formula, space group, system, theory, remark, result, lab value
Li2Pd3B, P4332, -, DFT-LDA, -, volume per atom 12 Å³/atom, volume = 12.83 Å³/atom (diffraction)
GdScS₃, #62, -, RPBE, -, unit-cell parameter a 7.109 Å; b-axis lattice constant 9.688 Å; c 6.519 Å, "a = 7.036, b = 9.457, c = 6.383 Å (diffraction, on the paper's own axes)"
cubic elpasolite Cs₂KMnF₆, -, -, BEEF-vdW, -, magnetic moment per atom 0.4 Bohr magnetons per atom, -
chalcopyrite copper indium selenide, -, -, revPBE+D3, -, vL 3.92 km/s; transverse elastic wave velocity 1.87 km/s; Debye temperature θD 214 K, "longitudinal speed of sound = 3.77 km/s (diamond-like, literature experiment), transverse speed of sound = 2.1 km/s (diamond-like, literature experiment), Debye temperature = 222 K (calorimetric, low-temperature heat capacity)"
LiAlO2, P41212, -, rVV10, -, calculated VBM–CBM gap 4.5 eV, -
corundum-type Mg₄Ta₂O₉, -, -, r2SCAN+D4, -, static dielectric constant 12, "static permittivity = 10 (ceramic, microwave frequency)"
chalcopyrite cadmium germanium diphosphide, #122, -, DFT (PBE), "of the electrons alone, at long wavelengths", optical index n 3.60; n_max − n_min 0.0718, "refractive index = 3.15 (chalcopyrite, at 10600 nm), size of the birefringence = 0.0135 (at 2100 nm, optically positive, prism)"
NdAlGe, I41md, -, HSEsol, -, Debye temperature θD 378 K, -
AgTe, Pnma, on the r2SCAN+rVV10 structure, G0W0@r2SCAN, -, calculated VBM–CBM gap 0.8 eV, band gap = 0.73 eV (orthorhombic)
CsB₃O₅ (caesium triborate), #19, -, RPBE, -, unit-cell parameter a 6.354 Å; b-axis lattice constant 8.697 Å; c 10.177 Å, "a = 6.213, b = 8.521, c = 9.17 Å (diffraction, on the paper's own axes)"
aragonite-type lead(II) carbonate, -, -, LAK, -, calculated VBM–CBM gap 3.9 eV, band gap = 4.4 eV
TiFe, #221, -, B3LYP, -, Debye temperature θD 626 K, "Debye temperature = 529 K (CsCl type, Mossbauer lattice temperature from 78-295 K slope, bare Fe atom mass assumed, 57Fe Mossbauer recoil-free fraction)"